crystal, symmetry, system, theory, remark, result, expt.
C6H14O5, "C2, no. 5", P = 3 GPa, HLE16, -, mean electron effective mass 1.78 electron masses, -
ordered MnIr2Ga0.5Al0.5, "P4/mmm, no. 123", -, LDA, doubtful, magnetocrystalline anisotropy (positive for an easy axis) 0.026 meV/atom; magnetocrystalline anisotropy per volume (positive for an easy axis) 0.317 MJ/m³, -
Al5Cu2Co2Pt, "C2/m, no. 12", -, PBEsol, -, density of states within about 0.2 eV of the Fermi level 0.381 states/eV per atom, -
Hf9Ni11, I4/m, -, HSE06, -, density of states within about 0.4 eV of the Fermi level 0.433 states/eV per atom, -
PbBiAsSe5, P-1, -, HSE06, -, calculated smallest direct gap 1.583 eV; shear modulus (Hill average) 11.87 GPa; Young's modulus (Hill average) 27.80 GPa; Poisson's ratio (Hill average) 0.172; longitudinal speed of sound in a polycrystal 2.213 km/s; transverse speed of sound in a polycrystal 1.393 km/s, -
Cu2CrS4, I-42m, -, r2SCAN+rVV10, -, hole mass (harmonic mean over directions) 0.738 m_e, -
NiPt2Si, "Fmmm, no. 69", -, PET-OMat-S (machine-learned potential), -, volume 13.6 Å³ per atom, -
C10H6Cl2N2S2, "P-1, no. 2", -, PET-MAD-S 1.6+D3(BJ) (machine-learned potential), -, volume 12.5 Å³ per atom, "volume = 12.72 Å³/atom (153 K, diffraction)"
MnVBaP2, "I-4m2, no. 119", -1.5% biaxial strain parallel to (001), HSE06, doubtful, calculated band gap 0.00 eV, -
K2NiF4-type SnBa2O4, -, uniaxially strained by -1% along [110], HSE06, -, mean transverse strain 0.274 %, -
AgAlGeS4, C2, -, PBEsol, -, formation energy -0.54 eV per atom, -
Ti2Mn2Ir2GaSi, C222, spins parallel, PBEsol, -, net magnetic moment 0.09 μB per atom, -
ordered LiBr0.5I0.5, "P4/mmm, no. 123", -, LDA, -, mean electron effective mass 0.33 electron masses, -
CuS2O7, "P-1, no. 2", -, r2SCAN, doubtful, mean electron effective mass 2.63 electron masses, -
Cu3FeHf4, "P4/mmm, no. 123", -, PBEsol+DMFT, -, largest lasting moment of a d shell in the paramagnet 0.525 μB; largest instantaneous moment of a d shell 1.744 μB; mass enhancement of the quasiparticles 1.210, -
CdNbO3, R-3, -, MACE-MPA-0 (machine-learned potential), without LO-TO splitting, highest zone-center phonon frequency 710 cm⁻¹, -
ZrVW, Imma, -, optB86b-vdW, -, density of states within about 0.2 eV of the Fermi level 1.185 states/eV per atom, -
Zn3Cd3S2Se4, "Pm, no. 6", -, r2SCAN, -, lattice constant a 7.107 Å; lattice constant b 4.091 Å; lattice constant c 10.13 Å; density 5.150 g/cm³; mean distance to the nearest neighbour 2.458 Å; β of the conventional cell 90.26 °, -
Al7MgSr2, "P-4m2, no. 115", -, r2SCAN, -, density of states within about 0.2 eV of the Fermi level 0.202 states/eV per atom, -
HgPdCs2Br6, "I4/mmm, no. 139", -, LDA, doubtful: it includes the strain energy of another functional's geometry, formation energy -1.22 eV per atom, -
Cu2YLaSi2, "P-3m1, no. 164", -, PBEsol, -, bulk modulus 97 GPa, -
Sn4CdSe5, "I4/m, no. 87", -0.75% biaxial strain parallel to (001), HSE06, -, calculated band gap 0.23 eV, -
Fe3Pd2Ni, Imma, -, PBEsol, -, bulk modulus 202 GPa, -
Li2GeTe3, Cc, -, PBEsol, -, formation energy -0.47 eV per atom, -
Lu2YFr3S6, "C2/m, no. 12", P = 2 GPa, HSE06, -, longest distance from Y to its first shell of neighbours 2.748 Å; change in volume -4.055 %, -
FeRe7, "Fm-3m, no. 225", using the Mn7Fe cell parameters, PBEsol+DMFT, -, calculated band gap 0.00 eV, -
ordered SrAu5Al0.5Ga0.5, "P-4m2, no. 115", uniaxially strained by -2% along [001], r2SCAN, -, volume 19.6 Å³ per atom, -
Cu5Ag2, "I4/mmm, no. 139", -, r2SCAN, -, volume 13.1 Å³ per atom, -
Cu3PS4, "P-43m, no. 215", -, GAM, -, shear modulus (Hill average) 26.58 GPa; Young's modulus (Hill average) 69.08 GPa; elastic constant C11 85.12 GPa; elastic constant C12 43.52 GPa; elastic constant C44 31.32 GPa, -
PbSnCu8Pt6, "P-1, no. 2", -, r2SCAN, -, density of states within about 0.4 eV of the Fermi level 0.324 states/eV per atom, -
SnTi3, "Pm-3m, no. 221", strained +3.38% in shear between [110] and [001], LDA, -, density of states within about 0.2 eV of the Fermi level 1.480 states/eV per atom; energy relative to the unstrained cell 5.806 meV/atom; shear stress 3.223 GPa, -
Re2TaS2Se4, "P3m1, no. 156", -, r2SCAN+D3(BJ), -, formation energy -0.52 eV per atom, -